DFT results

- Hf3V2S10 in #164: PBE+D3(BJ) density 5.414 g/cm³, mean distance to the nearest neighbour 2.474 Å, lattice constant a 3.479 Å, lattice constant c 28.02 Å, mean distance from the S site to its 3 nearest neighbours 2.474 Å
- zinc-blende SnC in #216: DFT-HSE06 (remark: doubtful: the k-points may have missed a band edge, or a crossing of bands) theoretical band gap 2.1 eV
- Cs2IBr in Fm-3m, +1.6% biaxial strain in the (001) plane: PBEsol0 theoretical smallest direct gap 5.694 eV
- Ga2Al2B3As7 in #119, -1.2% uniaxial strain along [100]: PET-MAD-S 1.6 (machine-learned potential) energy relative to the unstrained cell 1.305 meV/atom, uniaxial stress, positive in tension -1.905 GPa
- LuScSi2O7 in #5: DFT-PBE theoretical band gap 4.9 eV
- VTaAs2Br2, 2D sheet, +0.5% biaxial strain in its plane: DFT-PBEsol density of states within about 0.2 eV of the Fermi level 0.703 states/eV per atom, spin polarisation near the Fermi level -35.06 %, largest spin moment on one atom 0.723 μB, energy relative to the unstrained cell 0.428 meV/atom, mean in-plane stress, positive in tension 0.500 N/m
- ScAlPAs in #31: optB88-vdW (remark: doubtful: it includes the strain energy of another functional's geometry) formation energy -0.8 eV per atom
- ordered Cd0.5Zn0.5O in #160, at 8 GPa: PET-OMat-S (machine-learned potential) lowest optical phonon at the zone centre (negative if imaginary) 50.38 cm⁻¹
- cubic Li3Bi in Fm-3m: DFT-PBE shear modulus (Hill average) 21.43 GPa, Young's modulus (Hill average) 51.41 GPa, elastic constant C11 39.02 GPa, elastic constant C12 23.27 GPa, elastic constant C44 40.75 GPa
- Heusler LiAg2In: CHGNet 0.3.0 (machine-learned potential) volume 18 Å³ per atom; vs experiment: volume 17.72 Å³/atom (diffraction)
- ZnPdO2 in #53, +2% biaxial strain in the (010) plane, other dimensions held: MACE-MPA-0 (machine-learned potential) energy relative to the unstrained cell 10.19 meV/atom, mean in-plane stress, positive in tension 6.217 GPa
- Sr3CoFe2O6 in P4/mmm: r2SCAN+rVV10 density of states within about 0.4 eV of the Fermi level 0.317 states/eV per atom, spin polarisation near the Fermi level -64.06 %, largest spin moment on one atom 3.232 μB
- HfTiO4 in I41/a, on the lattice of HfZrO4: rSCAN theoretical band gap 3.4 eV; vs experiment: HfTiO4 (orthorhombic, Pbcn): optical gap 3.42 eV (nanostructure, nanocrystalline sputtered film, allowed indirect transition, optical transmission)
- VSn2S3Se3 in #156: DFT (LDA) density of states within about 0.2 eV of the Fermi level 0.271 states/eV per atom, spin polarisation near the Fermi level 58.61 %, largest spin moment on one atom 1.060 μB
- ordered Ge0.5Sn0.5C in #187: GW (G0W0 from PBEsol) theoretical smallest direct gap 1.884 eV
- Ca2TiSnO6 in P4/mmm: DFT-PBE volume 13 Å³ per atom